FeIr7 [Fm-3m], at 10 GPa
functional: AM05
remark: not the ground state
degree of spin polarisation around E_F: 24.02 %
largest on-site spin moment: 2.391 μ_B

cubic VTl2F6 [Fm-3m], [111] axis strained uniaxially by +0.8%
functional: SCAN+rVV10
degree of spin polarisation around E_F: 100 %
largest on-site spin moment: 1.010 μ_B

trigonal In2Cu2Co [P3m1], at 16 GPa
functional: r²SCAN
remark: doubtful
degree of spin polarisation around E_F: -44.15 %

Co2Ge [Fm-3m]
functional: r²SCAN
remark: doubtful
degree of spin polarisation around E_F: -72.37 %
largest on-site spin moment: 0.744 μ_B

cubic Fe4ZrMg [F-43m]
functional: r²SCAN+rVV10
degree of spin polarisation around E_F: -65.82 %
largest on-site spin moment: 2.455 μ_B

TiV2CN2 [P3m1], on the lattice of TiW2CN2
functional: HSE06
degree of spin polarisation around E_F: -3.04 %
largest on-site spin moment: 0.951 μ_B

hexagonal Ni2Cr [P6_3/mmc]
functional: PBEsol
remark: doubtful
degree of spin polarisation around E_F: -4.07 %
largest on-site spin moment: 0.076 μ_B

tetragonal PtNiCu2 [P4/mmm], cell parameters taken from Cu2NiCo
functional: HSE06
degree of spin polarisation around E_F: -15.16 %
largest on-site spin moment: 0.926 μ_B

cubic CoRuZrSc [F-43m], cell parameters taken from ScZrRuIr
functional: HSE06
degree of spin polarisation around E_F: -0.21 %
largest on-site spin moment: 1.631 μ_B

MnAgZnIn [P4mm], -1.5% uniaxial strain along [110]
functional: r²SCAN
remark: doubtful
degree of spin polarisation around E_F: -37.83 %
strain-induced change in total energy: 1.234 meV per atom

tetragonal BiEr2S2 [I4/mmm]
functional: PBEsol
degree of spin polarisation around E_F: -71.61 %
largest on-site spin moment: 2.560 μ_B

monoclinic Zn6TiZrY4 [C2/m]
functional: PBEsol
degree of spin polarisation around E_F: 1.69 %

rhombohedral Fe5V3 [R32], cell parameters taken from Mn3Fe5
functional: r²SCAN
remark: doubtful: two programs disagree under PBEsol
degree of spin polarisation around E_F: -15.05 %
largest on-site spin moment: 2.619 μ_B

B19 AuTi, +1.5% biaxial (001) strain at constant perpendicular cell length
functional: HSE06
degree of spin polarisation around E_F: -20.99 %
largest on-site spin moment: 1.137 μ_B
strain-induced change in total energy: 7.334 meV per atom
mean in-plane stress σ_∥ (positive = tensile): 4.330 GPa
measured: unstrained AuTi (orthorhombic Pmma): ordered moment 0.15 μB (for Ti, neutron diffraction)

cubic AlAu2Ce [Fm-3m], cell parameters taken from CeAu2In
functional: WC
degree of spin polarisation around E_F: 48.88 %
largest on-site spin moment: 0.519 μ_B

rhombohedral CrBaF6 [R-3m], at 4 GPa
functional: r²SCAN+rVV10
degree of spin polarisation around E_F: 100 %
largest on-site spin moment: 1.771 μ_B

V2Ag5Au3 [Amm2]
functional: PBEsol
remark: doubtful
degree of spin polarisation around E_F: -0.30 %
Hill shear modulus: 42.78 GPa
Young's modulus (Voigt–Reuss–Hill average): 116.4 GPa
Poisson's ratio (Voigt–Reuss–Hill average): 0.360
v_L (polycrystal): 3.931 km s⁻¹
polycrystalline transverse sound velocity: 1.836 km s⁻¹

trigonal Nb2TiCN2 [P3m1]
functional: r²SCAN
degree of spin polarisation around E_F: 18.88 %
largest on-site spin moment: 0.377 μ_B

3C-barium ruthenate
functional: PBEsol
degree of spin polarisation around E_F: 3.90 %

tetragonal Fe2ErSi2 [I4/mmm], (001) biaxial strain, ε = +2%
functional: PBEsol
degree of spin polarisation around E_F: -71.96 %
largest on-site spin moment: 2.638 μ_B
mean in-plane stress σ_∥ (positive = tensile): 4.347 GPa

CaCuF6 [R-3]
functional: PBEsol
degree of spin polarisation around E_F: 99.97 %
c11: 28.88 GPa
c12: 6.00 GPa
c13: 19.16 GPa
c33: 58.32 GPa
c44: 26.36 GPa

rhombohedral CuCo3Mo2 [R-3m]
functional: HSEsol
degree of spin polarisation around E_F: -17.27 %
largest on-site spin moment: 2.153 μ_B

hexagonal AlNbMn [P6_3/mmc], cell parameters taken from TiNbAl
functional: HSE06
degree of spin polarisation around E_F: 11.35 %
largest on-site spin moment: 4.016 μ_B

cubic RhTi3 [Fm-3m]
functional: r²SCAN
remark: not the ground state
degree of spin polarisation around E_F: -55.94 %

trigonal CrAu2O2 [P-3m1], (0001) biaxial strain, ε = +1%
functional: MS-PBEl
degree of spin polarisation around E_F: 84.59 %
largest on-site spin moment: 2.701 μ_B

Pt6AuMn [Fm-3m]
functional: AM05
remark: not the ground state
degree of spin polarisation around E_F: -8.56 %
largest on-site spin moment: 4.034 μ_B

cubic BiNi4Dy4Sb3 [P-43m]
functional: HSE06
degree of spin polarisation around E_F: -93.26 %
largest on-site spin moment: 5.185 μ_B

TiCr2CN2 [P3m1]
functional: r²SCAN+rVV10
degree of spin polarisation around E_F: -46.74 %
largest on-site spin moment: 0.326 μ_B

cubic Co4AlTi [F-43m]
functional: PBEsol
degree of spin polarisation around E_F: -28.86 %
Hill shear modulus: 103.9 GPa
Young's modulus (Voigt–Reuss–Hill average): 260.7 GPa
c11: 280.1 GPa
c12: 125.3 GPa
c44: 126.6 GPa

trigonal MoNbSeTe3 [P3m1], (0001) biaxial strain, ε = +3%
functional: r²SCAN+rVV10
degree of spin polarisation around E_F: -63.14 %
largest on-site spin moment: 0.614 μ_B
strain-induced change in total energy: 21.07 meV per atom
mean in-plane stress σ_∥ (positive = tensile): 4.216 GPa

rhombohedral Ni4W [R-3m]
functional: r²SCAN
degree of spin polarisation around E_F: -56.55 %
largest on-site spin moment: 0.796 μ_B

NdRh2Pt3 [Cmmm]
functional: PBEsol
degree of spin polarisation around E_F: 52.29 %
largest on-site spin moment: 2.917 μ_B